PBE0 gives orthorhombic Li2MgBr4 (#65) an average volume per atom of 23.8 Å3/atom.
PET-OMAD-S (machine-learned potential) predicts that wurtzite CdS (P63mc) (-2% uniaxial strain along [11-20]) has an average volume per atom of 24.6 Å3/atom. When unstrained CdS (P63mc) is measured, the volume is 25.12 Å³/atom (diffraction).
MACE-MPA-0 (machine-learned potential) gives L12 FePd3 (under 7.5 GPa pressure) an average volume per atom of 14.2 Å3/atom.
DFT-PBEsol predicts that rhombohedral Sr2NBr (#160) has an average volume per atom of 23.8 Å3/atom. Experiment gives Sr2NBr (R-3m) a volume of 24.37 Å³/atom (diffraction).
DFT-PBEsol gives CuSc3As2Te2 (P-4m2) an average volume per atom of 28.4 Å3/atom.
vdW-DF2 gives NbMoW (Imma) an average volume per atom of 18.5 Å3/atom.
MACE-MPA-0+D3(BJ) (machine-learned potential) gives monoclinic BaPbHf2O6 (#8) an average volume per atom of 15.8 Å3/atom.
DFT-r2SCAN gives Ca3SbBrCl2 (P4/mmm) an average volume per atom of 30.9 Å3/atom.